DFT results

wurtzite indium(III) arsenide by LDA => isotropic shear modulus μ (Hill approximation) 27.60 GPa, Hill-averaged Young's modulus 71.93 GPa, stiffness matrix element C11 100.7 GPa, stiffness matrix element C12 46.01 GPa, stiffness matrix element C13 33.91 GPa, stiffness matrix element C33 118.3 GPa; vs measured: InAs (F-43m): shear modulus 29.5 GPa (isotropic average of measured elastic constants), Young's modulus 74 GPa
SnHfTe₄ in P3m1, No. 156, m/n superlattice, m = 1, n = 1 by MACE-MPA-0 (machine-learned potential) (remark: doubtful: it relaxed to a cell whose proportions differ from the given one's by over 8%) => isotropic shear modulus μ (Hill approximation) 9.23 GPa, Hill-averaged Young's modulus 22.82 GPa, frequency of the highest optical mode at Γ in the computed cell 164.4 cm⁻¹, Poisson's ratio (Hill) 0.237
fluorite-type stannic oxide in Fm-3m, No. 225 by r2SCAN => isotropic shear modulus μ (Hill approximation) 68.20 GPa, Hill-averaged Young's modulus 186.0 GPa, stiffness matrix element C11 558.2 GPa, stiffness matrix element C12 62.67 GPa, stiffness matrix element C44 17.00 GPa, Poisson's ratio (Hill) 0.364; vs measured: SnO2 (P42/mnm): shear modulus 101.7 GPa, Young's modulus 263 GPa (298 K), Poisson's ratio 0.291 (polycrystal, 293 K)
PbCsAs in R3m, No. 160 by PET-OMAD-S (machine-learned potential) => isotropic shear modulus μ (Hill approximation) 12.15 GPa, Hill-averaged Young's modulus 31.01 GPa, stiffness matrix element C11 41.10 GPa, stiffness matrix element C12 20.32 GPa, stiffness matrix element C13 13.14 GPa, stiffness matrix element C33 34.49 GPa
hcp elemental silver in P6₃/mmc, No. 194 by SevenNet-l3i5 (machine-learned potential) => isotropic shear modulus μ (Hill approximation) 21.95 GPa, Hill-averaged Young's modulus 60.97 GPa, stiffness matrix element C11 124.3 GPa, stiffness matrix element C12 81.27 GPa, stiffness matrix element C13 71.45 GPa, stiffness matrix element C33 128.4 GPa; vs measured: Ag (Fm-3m): shear modulus 29 GPa (polycrystal, cast block, average over directions, torsion); Ag (fcc, Fm-3m): Young's modulus 82.7 GPa
GaInPd₂ScLa in P2/m, No. 10, m/n superlattice, m = 1, n = 1 by PET-OMAD-S (machine-learned potential) => isotropic shear modulus μ (Hill approximation) 19.74 GPa, Hill-averaged Young's modulus 54.92 GPa, Poisson's ratio (Hill) 0.391, polycrystalline longitudinal sound velocity 3.763 km s⁻¹, polycrystalline transverse sound velocity 1.590 km s⁻¹, Debye temperature (elastic) 195.2 K
SnInTi₆ in Pmm2, No. 25, m/n superlattice, m = 1, n = 1 by MACE-MPA-0 (machine-learned potential) => isotropic shear modulus μ (Hill approximation) 33.28 GPa, Hill-averaged Young's modulus 91.39 GPa, frequency of the highest optical mode at Γ in the computed cell 199.5 cm⁻¹, Poisson's ratio (Hill) 0.373, polycrystalline longitudinal sound velocity 5.235 km s⁻¹, polycrystalline transverse sound velocity 2.357 km s⁻¹
TiZrHf₂N₂ in P2/m, No. 10, m/n superlattice, m = 2, n = 2 by SevenNet-l3i5 (machine-learned potential) => isotropic shear modulus μ (Hill approximation) 57.91 GPa, Hill-averaged Young's modulus 157.4 GPa, Poisson's ratio (Hill) 0.359, polycrystalline longitudinal sound velocity 5.247 km s⁻¹, polycrystalline transverse sound velocity 2.460 km s⁻¹, Debye temperature (elastic) 333.1 K
NiPtPdTa in P4/nmm, No. 129, m/n superlattice, m = 1, n = 1 by SevenNet-0 (machine-learned potential) => isotropic shear modulus μ (Hill approximation) 49.01 GPa, Hill-averaged Young's modulus 136.2 GPa, Poisson's ratio (Hill) 0.390
IrGeP in Pmn2₁, No. 31 by PET-OMAD-S (machine-learned potential) => isotropic shear modulus μ (Hill approximation) 108.6 GPa, Hill-averaged Young's modulus 269.7 GPa, Poisson's ratio (Hill) 0.242, polycrystalline longitudinal sound velocity 5.524 km s⁻¹, polycrystalline transverse sound velocity 3.221 km s⁻¹, Debye temperature (elastic) 425.3 K
Pb₃NBi in P6₃/mmc, No. 194 by PET-OMAD-S (machine-learned potential) => isotropic shear modulus μ (Hill approximation) 19.14 GPa, Hill-averaged Young's modulus 50.23 GPa, stiffness matrix element C11 76.42 GPa, stiffness matrix element C12 35.57 GPa, stiffness matrix element C13 22.46 GPa, stiffness matrix element C33 87.00 GPa
Co₂RhIrMo₄ in P4/nmm, No. 129, m/n superlattice, m = 2, n = 2 by PET-OMat-S (machine-learned potential) => isotropic shear modulus μ (Hill approximation) 114.1 GPa, Hill-averaged Young's modulus 297.9 GPa, Poisson's ratio (Hill) 0.305, polycrystalline longitudinal sound velocity 5.855 km s⁻¹, polycrystalline transverse sound velocity 3.101 km s⁻¹, Debye temperature (elastic) 428.8 K
BAl2PSb2 in Imm2 by PBEsol => isotropic shear modulus μ (Hill approximation) 38.32 GPa, Hill-averaged Young's modulus 97.58 GPa, frequency of the highest optical mode at Γ in the computed cell 541.3 cm⁻¹, Poisson's ratio (Hill) 0.273, hardness (Vickers, empirical estimate) 5.787 GPa, polycrystalline longitudinal sound velocity 5.355 km s⁻¹
Ni₂CoFeZr₂Hf₂ in Amm2, No. 38, m/n superlattice, m = 1, n = 1 by SevenNet-0 (machine-learned potential) => isotropic shear modulus μ (Hill approximation) 17.86 GPa, Hill-averaged Young's modulus 51.43 GPa, Poisson's ratio (Hill) 0.439, polycrystalline longitudinal sound velocity 4.108 km s⁻¹, polycrystalline transverse sound velocity 1.350 km s⁻¹, Debye temperature (elastic) 180.3 K
ordered Si₀.₅Sn₀.₂₅Ge₀.₂₅ in P-4m2, No. 115, m/n superlattice, m = 3, n = 3 by r2SCAN => isotropic shear modulus μ (Hill approximation) 50.67 GPa, Hill-averaged Young's modulus 123.4 GPa, Poisson's ratio (Hill) 0.217, hardness (Vickers, empirical estimate) 7.652 GPa, polycrystalline longitudinal sound velocity 5.744 km s⁻¹, polycrystalline transverse sound velocity 3.451 km s⁻¹
Ir₂YLaAs₂ in Imm2, No. 44, m/n superlattice, m = 1, n = 1 by PET-MAD-S 1.6 (machine-learned potential) => isotropic shear modulus μ (Hill approximation) 28.03 GPa, Hill-averaged Young's modulus 78.29 GPa, frequency of the highest optical mode at Γ in the computed cell 266.7 cm⁻¹, Poisson's ratio (Hill) 0.397, polycrystalline longitudinal sound velocity 4.052 km s⁻¹, polycrystalline transverse sound velocity 1.678 km s⁻¹